La3BC2Br2 (Pnma): calculated and measured properties

### Volume
| source | value | notes |
|---|---|---|
| r²SCAN | 22.3 Å³/atom | calculated |
| measured | 22.01 Å³/atom | diffraction |